DFT-r2SCAN run on Al2BGa4P7 (R3m) finished: a-axis length = 3.779 Å, lattice constant c = 65.02 Å, theoretical density = 3.472 g/cm^3, average nearest-neighbor distance ⟨dNN⟩ = 2.275 Å
DFT-r2SCAN run on YSc2In3Te6 (C2/m) finished: a-axis length = 7.443 Å, unit-cell edge length b = 12.88 Å, lattice constant c = 8.379 Å, theoretical density = 5.580 g/cm^3, average nearest-neighbor distance ⟨dNN⟩ = 3.069 Å, β (conventional cell) = 107.2 degrees
DFT-r2SCAN run on Li2ClI (I-42d) finished: a-axis length = 5.940 Å, lattice constant c = 11.86 Å, theoretical density = 2.797 g/cm^3, average nearest-neighbor distance ⟨dNN⟩ = 2.492 Å, average distance between Li and its 2 nearest neighbours = 2.399 Å
DFT-r2SCAN run on Ca2AlF8 (C2/m) finished: a-axis length = 9.399 Å, unit-cell edge length b = 7.030 Å, lattice constant c = 4.512 Å, theoretical density = 3.100 g/cm^3, average nearest-neighbor distance ⟨dNN⟩ = 1.978 Å, β (conventional cell) = 111.4 degrees
DFT-r2SCAN run on NSc2 (P63mc), +3.6% isotropic strain within the (11-20) plane finished: a-axis length = 3.303 Å, lattice constant c = 11.08 Å, theoretical density = 3.381 g/cm^3, average nearest-neighbor distance ⟨dNN⟩ = 2.220 Å, d_min(N–first shell) = 2.208 Å, longest N–X distance (X = first-shell neighbor) = 2.317 Å
DFT-PBEsol run on Ba2Se3 (P-1) finished: a-axis length = 5.092 Å, unit-cell edge length b = 5.122 Å, lattice constant c = 6.617 Å, theoretical density = 5.198 g/cm^3, average nearest-neighbor distance ⟨dNN⟩ = 2.894 Å, mean nearest-neighbour (NN) separation for selenium = 2.693 Å
DFT-r2SCAN run on AgTi4 (I4/mmm) finished: a-axis length = 2.911 Å, lattice constant c = 20.29 Å, theoretical density = 5.784 g/cm^3, average nearest-neighbor distance ⟨dNN⟩ = 2.851 Å, d_min(Ti–first shell) = 2.836 Å, longest Ti–X distance (X = first-shell neighbor) = 2.950 Å
DFT-r2SCAN run on CN5Zr6 (P4/mmm) finished: a-axis length = 3.256 Å, lattice constant c = 13.84 Å, theoretical density = 7.122 g/cm^3, average nearest-neighbor distance ⟨dNN⟩ = 2.288 Å
DFT-r2SCAN run on PbSe2 (I4/mcm), +0.75% isotropic strain within the (001) plane finished: a-axis length = 6.525 Å, lattice constant c = 7.753 Å, theoretical density = 7.348 g/cm^3, average nearest-neighbor distance ⟨dNN⟩ = 2.657 Å, d_min(Pb–first shell) = 3.213 Å, longest Pb–X distance (X = first-shell neighbor) = 3.213 Å; vs measured: unstrained PbSe2 (I4/mcm): a = 6.427, c = 7.703 Å (powder X-ray diffraction)
DFT-PBEsol run on Al2CuPd4Zn (Cmmm) finished: a-axis length = 5.661 Å, unit-cell edge length b = 6.811 Å, lattice constant c = 5.652 Å, theoretical density = 9.273 g/cm^3, average nearest-neighbor distance ⟨dNN⟩ = 2.626 Å
DFT-r2SCAN run on AlLiO4Zn2 (I-42m) finished: a-axis length = 4.483 Å, lattice constant c = 8.678 Å, theoretical density = 4.356 g/cm^3, average nearest-neighbor distance ⟨dNN⟩ = 1.848 Å
DFT-r2SCAN run on Nb3MoAl2C2 (P3m1) finished: a-axis length = 3.088 Å, lattice constant c = 13.77 Å, theoretical density = 6.612 g/cm^3, average nearest-neighbor distance ⟨dNN⟩ = 2.325 Å
r2SCAN+D3(BJ) run on NbS2 (R-3m), at a pressure of 0.5 GPa finished: a-axis length = 3.363 Å, lattice constant c = 17.96 Å, theoretical density = 4.446 g/cm^3, average nearest-neighbor distance ⟨dNN⟩ = 2.470 Å, d_min(S–first shell) = 2.470 Å, longest S–X distance (X = first-shell neighbor) = 2.470 Å; vs measured: NbS2 (phase not stated) at ambient pressure: density 4.4 g/cm³
DFT-r2SCAN run on F2SeTeY2 (C2/m) finished: a-axis length = 18.96 Å, unit-cell edge length b = 4.099 Å, lattice constant c = 7.107 Å, theoretical density = 5.126 g/cm^3, average nearest-neighbor distance ⟨dNN⟩ = 2.635 Å, β (conventional cell) = 97.74 degrees
DFT-HSE06 run on ordered Cd0.5Hg0.25Zn0.25Se0.75S0.25 (Pmm2), -2.4% isotropic strain within the (001) plane finished: a-axis length = 4.093 Å, unit-cell edge length b = 8.279 Å, lattice constant c = 6.164 Å, theoretical density = 6.040 g/cm^3, average nearest-neighbor distance ⟨dNN⟩ = 2.514 Å, d_min(Hg–first shell) = 2.634 Å
DFT-r2SCAN run on Fe2MoNSc (P4/mmm) finished: a-axis length = 3.958 Å, lattice constant c = 4.112 Å, theoretical density = 6.873 g/cm^3, average nearest-neighbor distance ⟨dNN⟩ = 2.158 Å
DFT-r2SCAN run on MgZn3S4 (P3m1) finished: a-axis length = 3.854 Å, lattice constant c = 12.64 Å, theoretical density = 3.561 g/cm^3, average nearest-neighbor distance ⟨dNN⟩ = 2.345 Å
DFT-r2SCAN run on Ca2GaNiPt (Imm2), at a pressure of 4.5 GPa finished: a-axis length = 4.082 Å, unit-cell edge length b = 8.679 Å, lattice constant c = 5.383 Å, theoretical density = 7.028 g/cm^3, average nearest-neighbor distance ⟨dNN⟩ = 2.641 Å, d_min(Ca–first shell) = 2.938 Å
DFT-r2SCAN run on CaO, at a pressure of 8 GPa finished: a-axis length = 4.700 Å, theoretical density = 3.588 g/cm^3, average nearest-neighbor distance ⟨dNN⟩ = 2.350 Å, d_min(Ca–first shell) = 2.350 Å, longest Ca–X distance (X = first-shell neighbor) = 2.350 Å, dilatation ΔV/V = -5.828 %; vs measured: CaO (cubic, Fm-3m) at ambient pressure: a = 4.811 Å; CaO (rock salt, Fm-3m) at ambient pressure: density 3.346 g/cm³ (298 K, X-ray density)
r2SCAN+D3(BJ) run on Mo3S4SeTe (Cm), at 4 GPa finished: a-axis length = 12.43 Å, unit-cell edge length b = 3.219 Å, lattice constant c = 9.681 Å, theoretical density = 6.275 g/cm^3, average nearest-neighbor distance ⟨dNN⟩ = 2.430 Å, d_min(Mo–first shell) = 2.376 Å
DFT-HSE06 run on KTaAs2 (I-42d), +0.8% biaxial strain in the (001) plane finished: a-axis length = 7.179 Å, lattice constant c = 10.63 Å, theoretical density = 4.484 g/cm^3, average nearest-neighbor distance ⟨dNN⟩ = 2.689 Å, d_min(K–first shell) = 3.425 Å, longest K–X distance (X = first-shell neighbor) = 3.425 Å
DFT-r2SCAN run on ordered SnSi1.5Ge0.5C2 (P3m1), uniaxially strained by -0.5% along [11-20] finished: a-axis length = 3.418 Å, lattice constant c = 14.34 Å, theoretical density = 5.081 g/cm^3, average nearest-neighbor distance ⟨dNN⟩ = 2.023 Å, d_min(Ge–first shell) = 2.259 Å, longest Ge–X distance (X = first-shell neighbor) = 2.365 Å
DFT-r2SCAN run on Ag2H6N2IBr (Pm) finished: a-axis length = 4.406 Å, unit-cell edge length b = 6.039 Å, lattice constant c = 6.965 Å, theoretical density = 4.124 g/cm^3, average nearest-neighbor distance ⟨dNN⟩ = 1.483 Å, β (conventional cell) = 97.22 degrees
DFT-r2SCAN run on Ru3Ta (P63/mmc) finished: a-axis length = 5.555 Å, lattice constant c = 4.349 Å, theoretical density = 13.84 g/cm^3, average nearest-neighbor distance ⟨dNN⟩ = 2.701 Å
DFT-r2SCAN run on Cu2HfPt (P4/mmm) finished: a-axis length = 3.837 Å, lattice constant c = 4.086 Å, theoretical density = 13.82 g/cm^3, average nearest-neighbor distance ⟨dNN⟩ = 2.713 Å
DFT-r2SCAN run on SrCu2O2 (I41/amd), -1% uniaxial strain along [001] finished: a-axis length = 5.486 Å, lattice constant c = 9.745 Å, theoretical density = 5.588 g/cm^3, average nearest-neighbor distance ⟨dNN⟩ = 1.956 Å, d_min(Cu–first shell) = 1.836 Å, longest Cu–X distance (X = first-shell neighbor) = 1.836 Å; vs measured: unstrained SrCu2O2 (I41/amd): a = 5.48 Å (single crystal, X-ray diffraction), density 5.54 g/cm³ (single crystal, X-ray density, X-ray diffraction)
DFT-r2SCAN run on CGeSi2 (I-42d) finished: a-axis length = 4.971 Å, lattice constant c = 9.643 Å, theoretical density = 3.925 g/cm^3, average nearest-neighbor distance ⟨dNN⟩ = 2.049 Å, d_min(Ge–first shell) = 2.352 Å, longest Ge–X distance (X = first-shell neighbor) = 2.352 Å
DFT-r2SCAN run on CFe2Ga2Y (P4/mmm), +3% isotropic strain within the (001) plane finished: a-axis length = 3.943 Å, lattice constant c = 5.396 Å, theoretical density = 6.968 g/cm^3, average nearest-neighbor distance ⟨dNN⟩ = 2.254 Å, d_min(C–first shell) = 1.972 Å, longest C–X distance (X = first-shell neighbor) = 1.972 Å
DFT-HSE06 run on AsBaISr (R3m), -0.8% isotropic strain within the (11-20) plane finished: a-axis length = 4.703 Å, lattice constant c = 24.14 Å, theoretical density = 4.569 g/cm^3, average nearest-neighbor distance ⟨dNN⟩ = 3.242 Å, d_min(I–first shell) = 3.544 Å, longest I–X distance (X = first-shell neighbor) = 3.714 Å
DFT-PBEsol run on Mn2PtW (P4/mmm) finished: a-axis length = 3.798 Å, lattice constant c = 3.584 Å, theoretical density = 15.70 g/cm^3, average nearest-neighbor distance ⟨dNN⟩ = 2.611 Å, d_min(Mn–first shell) = 2.611 Å, longest Mn–X distance (X = first-shell neighbor) = 2.686 Å
DFT-r2SCAN run on AlCNbZr (P-3m1) finished: a-axis length = 3.217 Å, lattice constant c = 14.22 Å, theoretical density = 5.813 g/cm^3, average nearest-neighbor distance ⟨dNN⟩ = 2.403 Å
DFT-r2SCAN run on NbRhSn half-Heusler finished: a-axis length = 6.168 Å, theoretical density = 8.902 g/cm^3, average nearest-neighbor distance ⟨dNN⟩ = 2.671 Å, d_min(Rh–first shell) = 2.671 Å, longest Rh–X distance (X = first-shell neighbor) = 2.671 Å; vs measured: a = 6.132 Å (MgAgAs type), density 9.06 g/cm³ (AgAsMg type, powder, X-ray density)